Simulation summary

PET-OMat-S (machine-learned potential) run on VSn2 [Fddd] finished: atomic volume = 20.5 Å^3/atom [measured: volume = 20.24 Å³/atom (diffraction)]
vdW-DF-cx run on WSSe [P3m1], neutral S interstitial, 36-atom cell finished: computed maximum gap around the Fermi energy = 0.539 eV, computed highest occupied to lowest unoccupied eigenvalue gap = 0.539 eV [measured: WSSe (P3m1): optical gap = 1.84 eV (film, 1 layer, photoluminescence band centre)]
DFT-r2SCAN run on 2H-SiC [P63mc], In_Si, 1 in 18 (remark: doubtful: the moment doesn't fit the electron count, so bands are partly filled on this k-mesh) finished: net spin magnetic moment per cell = 0.798 Bohr magnetons, highest spin magnetic moment among all atomic sites = 0.053 Bohr magnetons
DFT-PBE run on Ti2Ag [I4/mmm], (001) surface, 17.8 Å film finished: vacuum work function = 3.27 eV
DFT-PBE run on Na2NbSbO6 [R3] finished: mass per unit volume = 4.383 g/cm^3, average nearest-neighbor distance = 2.053 Å, a-axis lattice constant = 5.410 Å, lattice parameter c = 15.99 Å, mean nearest-neighbour (NN) distance of niobium for a coordination number of 3 = 1.951 Å, mean nearest-neighbour (NN) distance of antimony for a coordination number of 3 = 1.987 Å
MEAM (force field) run on Li [Fm-3m], (0 0 1) slab, 6.5 Å film finished: γ_surf = 0.41 J/m2
DFT-PBE run on HfSn3O8 [Cmmm], (010) surface, 6.9 Å film finished: average nearest-neighbor distance = 2.020 Å, slab thickness between the outermost nuclei = 6.530 Å, minimum distance between any two atoms = 1.930 Å
DFT-PBEsol run on LiRuGa2 [Fm-3m], (1 1 0) slab, 8.6 Å film finished: mean density of states in a window of roughly ±0.2 eV centred on EF = 0.390 states/eV per atom
DFT-PBE run on BiFe2AlO6 [R3], Va_Al^{×}, 40-atom cell finished: avg. 1NN radial relaxation around the defect (+ outward, − inward) = 0.294 Å, displacement d_max of the most displaced host atom = 0.449 Å
DFT-PBE run on MgHg2 [C2/m] finished: computed VBM–CBM gap = 0.00 eV [measured: MgHg2 (tI6 (MoSi2), I4/mmm): band gap = 0 eV (a metal, no gap)]
DFT-PBEsol run on MgZn3Ge4O12 [C2] finished: mass per unit volume = 5.254 g/cm^3, average nearest-neighbor distance = 1.807 Å, a-axis lattice constant = 9.713 Å, b lattice parameter = 9.037 Å, lattice parameter c = 5.182 Å, conventional unit cell angle β = 102.3 deg
PET-OMAD-S (machine-learned potential) run on Mg3ZnTeSe3 [Imma] (remark: doubtful: the cell and its end members may not have kept one structure) finished: excess enthalpy over a mechanical mixture of Cmmm Mg3ZnTe4 and Cmmm Mg3ZnSe4 = 26.00 meV atom⁻¹
DFT-PBEsol run on wurtzite ZnTe [P63mc], Bi substituting for Te, 1 in 18 finished: a-axis lattice constant = 4.277 Å, lattice parameter c = 7.069 Å, mean dopant-site bond length (CN = 4) = 2.640 Å, relative variation of the volume per atom = 0.307 %
DFT-r2SCAN run on Zn8Se2Te3S3 [Pm] finished: computed VBM–CBM gap = 1.44 eV
DFT-r2SCAN run on BeCdZnSe3 [P3m1], (11-20) slab, 5.9 Å film finished: electron affinity (EA) = 3.58 eV
SevenNet-l3i5 (machine-learned potential) run on WHfTiVO8 [P2] (remark: doubtful: the cell and its end members may not have kept one structure) finished: excess enthalpy over a mechanical mixture of C222 WTi2VO8 and C222 WHf2VO8 = 2.790 meV atom⁻¹